Simulation summary

GeS, two-dimensional crystal, using the GeSe cell parameters by r2SCAN+rVV10 -> ionization potential (IP) 5.27 eV
La2TiGaO6 (P4/mmm), under an applied pressure of 20 GPa by PBE -> net magnetic moment μ 0.06 μB/atom
LaLuO3 (C2/m), [100] axis strained by +2%, remaining dimensions unchanged by r2SCAN -> avg. NN distance rNN 2.275 Å, shortest La nearest-neighbour distance 2.356 Å, longest La bond length in the first coordination shell 2.646 Å
NbTiGeSi3 (C2) by PET-MAD-S 1.6 (machine-learned potential) -> K0 142 GPa
PtCu5Al2 (R-3m), under an applied pressure of 4 GPa by PET-OMAD-S (machine-learned potential) -> cell volume per atom 12.2 A^3/atom
calcite-type AlBO3 (R-3c) by PBE -> lattice parameter a 4.505 Å, lattice constant c 13.92 Å, ρ_calc 3.493 g/cm3, avg. NN distance rNN 1.498 Å; vs measured: a = 4.464, c = 13.745 Å (diffraction)
monoclinic ZrO2 by LDA -> computed lowest direct bandgap 3.613 eV; vs measured: smallest direct gap 5.3 eV (monoclinic, electron energy loss spectroscopy)
Si2CGe (R3m), (0001)-plane biaxial strain: -1.6% by PBE (remark: doubtful) -> elastic strain energy 0.995 meV per atom
KBiTi2O6 (P4/mmm) by HSE03 -> computed lowest direct bandgap 3.282 eV; vs measured: K0.5Bi0.5TiO3 (alloy, P4mm): optical gap 3.01 eV (ceramic, direct-gap Tauc plot, UV-visible Tauc plot)
InGa2As3 (I-4m2) by PBEsol -> cell volume per atom 24.5 A^3/atom
TaW4C5 (P-6m2), +4.5% biaxial (0001) strain at constant perpendicular cell length by SevenNet-l3i5 (machine-learned potential) -> elastic strain energy 94.74 meV per atom, average of the two in-plane principal stresses (tension taken as positive) 27.85 GPa
Sn3GeS8, sheet, +1% uniaxial strain along a shortest lattice vector by PBEsol -> electron affinity χ 5.53 eV
AlB3N4 (P-6m2) by LDA -> cell volume per atom 10.4 A^3/atom
YSc2N3 (Immm) by PBE -> VRH shear modulus G 136.1 GPa, Young's modulus E in the Hill approximation 326.4 GPa
CoCuAl2 (P4/mmm), under an applied pressure of 2 GPa by PBE -> cell volume per atom 12.3 A^3/atom
WS3 (P4/nmm), at 4 GPa by GFN1-xTB (tight binding) -> cell volume per atom 24.8 A^3/atom
V3Co2NiSi3 (P3m1), +0.8% [1-100] uniaxial strain by MACE-MPA-0 (machine-learned potential) -> cell volume per atom 13.7 A^3/atom
PbTaVS6, two-dimensional crystal by r2SCAN -> electron affinity χ 5.62 eV
AgCuAu (I4mm), at 16 GPa by r2SCAN -> near-Fermi-level density of states (DOS, window half-width ≈ 0.2 eV) 0.266 states/eV per atom, ⟨vF⟩ 11.40 10⁵ m/s
SnTeSeO8 (P3m1) by PBE+D3(BJ) -> ρ_calc 4.338 g/cm3, avg. NN distance rNN 1.762 Å, lattice parameter a 5.618 Å, lattice constant c 6.349 Å, average distance from the Se site to its 4 nearest neighbors 1.666 Å
hcp Mg (P63/mmc) by PBEsol -> ρ_calc 1.794 g/cm3, avg. NN distance rNN 3.149 Å, lattice parameter a 3.189 Å, lattice constant c 5.108 Å, average distance from the Mg site to its 12 nearest neighbors 3.169 Å; vs measured: density 1.74 g/cm³ (hex), a = 3.209, c = 5.21 Å (298 K)
Ca2SnO4 (Pbam), using the Ca2PbO4 cell parameters by r2SCAN (remark: doubtful) -> directional harmonic mean hole mass ⟨1/mh*⟩⁻¹ 2.069 mₑ
WMoSe4 (Pmmn) by LDA -> computed E_gap 0.77 eV; vs measured: Mo0.5W0.5Se2 (monolayer, P63/mmc): optical gap 1.57 eV (monolayer, 300 K, photoluminescence)
CrCoBr4 (Cmmm), under an applied pressure of 6 GPa by SevenNet-l3i5 (machine-learned potential) -> cell volume per atom 22.3 A^3/atom
InAlPSb (P3m1), -3% biaxial strain in the (11-20) plane by rev-vdW-DF2 -> near-Fermi-level density of states (DOS, window half-width ≈ 0.2 eV) 0.110 states/eV per atom, elastic strain energy 14.37 meV per atom, average of the two in-plane principal stresses (tension taken as positive) -2.679 GPa
IrCo3GeSi3 (R3) by SevenNet-0 (machine-learned potential) (remark: without LO-TO splitting) -> highest optical phonon frequency at Γ 366 1/cm
Ti3VC4 (Pm-3m) by rev-vdW-DF2 -> near-Fermi-level density of states (DOS, window half-width ≈ 0.2 eV) 0.313 states/eV per atom
TiS (P-6m2), +1% [0001] uniaxial strain by PBEsol -> ⟨vF⟩ 2.301 10⁵ m/s, elastic strain energy 1.232 meV per atom, applied uniaxial stress (σ > 0 for tension) 2.861 GPa
ordered Ge0.5Si2.5N4 (Pm), -2% [100] uniaxial strain by PBE -> directional harmonic mean hole mass ⟨1/mh*⟩⁻¹ 1.103 mₑ, elastic strain energy 3.956 meV per atom, applied uniaxial stress (σ > 0 for tension) -5.492 GPa
ScGaAlN3 (P3m1) by PBEsol -> E_form -1.17 eV per atom
Pb2SbVO6 (Pmm2) by PBEsol -> E_form -1.60 eV per atom
BaPbSn2O6 (Amm2) by PBEsol -> longest O bond length in the first coordination shell 2.080 Å